First-principles data

According to r2SCAN, AlHgISe in #156 has a wavenumber of the lowest-lying optical phonon at the Brillouin zone centre (negative if imaginary) of 16.92 1/cm. At the HISS level, AlCu in #221 (+0.8% equibiaxial strain in (001)) shows a wavenumber of the lowest-lying optical phonon at the Brillouin zone centre (negative if imaginary) of 247.2 1/cm. At the LDA level, S2Sc2Te in #71 shows a wavenumber of the lowest-lying optical phonon at the Brillouin zone centre (negative if imaginary) of 50.47 1/cm. At the PBEsol level, As2B7P3Sb2 in #160 shows a wavenumber of the lowest-lying optical phonon at the Brillouin zone centre (negative if imaginary) of 66.43 1/cm, a κ_l,avg (300 K) of 152.2 W/(m K), a lattice thermal conductivity κ_⊥ (normal to c) at 300 K of 201.6 W/(m K), a lattice thermal conductivity κ_L along c at 300 K of 53.46 W/(m K) and a lattice thermal conductivity (κ_xx + κ_yy + κ_zz)/3 at 300 K with one isotope per element of 173.1 W/(m K). At the WC level, AlNaS2 in #164 shows a wavenumber of the lowest-lying optical phonon at the Brillouin zone centre (negative if imaginary) of 147.4 1/cm. According to HSE06, BaCrO6SrTa in #216 (at 8 GPa) (remark: not the ground state) has a wavenumber of the lowest-lying optical phonon at the Brillouin zone centre (negative if imaginary) of 78.39 1/cm. At the r2SCAN level, ZrNbWPd in Immm (+2% uniaxial strain along [010], other dimensions held) shows a wavenumber of the lowest-lying optical phonon at the Brillouin zone centre (negative if imaginary) of 50.51 1/cm. At the PBEsol level, Ag2BaGaMg in #44 shows a wavenumber of the lowest-lying optical phonon at the Brillouin zone centre (negative if imaginary) of 70.11 1/cm, a λ of 0.569 and an electron mean free path λ (300 K) of 4.654 nm. At the SevenNet-0 (machine-learned potential) level, N2NbZr in #51 shows a wavenumber of the lowest-lying optical phonon at the Brillouin zone centre (negative if imaginary) of 93.03 1/cm. According to r2SCAN+rVV10, Br6CaSr2 in #166 has a wavenumber of the lowest-lying optical phonon at the Brillouin zone centre (negative if imaginary) of 18.21 1/cm. At the r2SCAN level, TaSi in I41md shows a wavenumber of the lowest-lying optical phonon at the Brillouin zone centre (negative if imaginary) of 102.5 1/cm. According to MACE-MPA-0 (machine-learned potential), AgOP2Y2 in #12 has a wavenumber of the lowest-lying optical phonon at the Brillouin zone centre (negative if imaginary) of 81.82 1/cm. At the HSE06 level, rock-salt HfN (sheared by +1.8% between the [001] and [110] axes) shows a wavenumber of the lowest-lying optical phonon at the Brillouin zone centre (negative if imaginary) of 504.7 1/cm. According to PBEsol, zircon-type HfO4Si (at 15 GPa) has a wavenumber of the lowest-lying optical phonon at the Brillouin zone centre (negative if imaginary) of 63.74 1/cm, a κ_l,avg (300 K) of 22.21 W/(m K), a lattice thermal conductivity κ_⊥ (normal to c) at 300 K of 23.03 W/(m K), a lattice thermal conductivity κ_L along c at 300 K of 20.58 W/(m K) and a lattice thermal conductivity (κ_xx + κ_yy + κ_zz)/3 at 300 K with one isotope per element of 22.35 W/(m K). In experiments on HfO4Si (I41/amd) at ambient pressure, the thermal conductivity is 13.3 W/(m K) (polycrystal, 97.6% dense, 303 K, laser flash and hot disk) and the thermal conductivity is 11 W/(m K) (polycrystal, 295 K). At the r2SCAN level, lithium niobate-type GeO3Zn shows a wavenumber of the lowest-lying optical phonon at the Brillouin zone centre (negative if imaginary) of 125.8 1/cm, an average high-frequency dielectric constant of 4.293, a zero-frequency electronic refractive index (directional average) of 2.072 and a birefringence (n_e − n_o) of -0.025. At the r2SCAN level, Al2As7Ga3In2 in #160 shows a wavenumber of the lowest-lying optical phonon at the Brillouin zone centre (negative if imaginary) of 31.72 1/cm, a κ_l,avg (300 K) of 16.91 W/(m K), a lattice thermal conductivity κ_⊥ (normal to c) at 300 K of 20.22 W/(m K), a lattice thermal conductivity κ_L along c at 300 K of 10.28 W/(m K) and a lattice thermal conductivity (κ_xx + κ_yy + κ_zz)/3 at 300 K with one isotope per element of 17.07 W/(m K).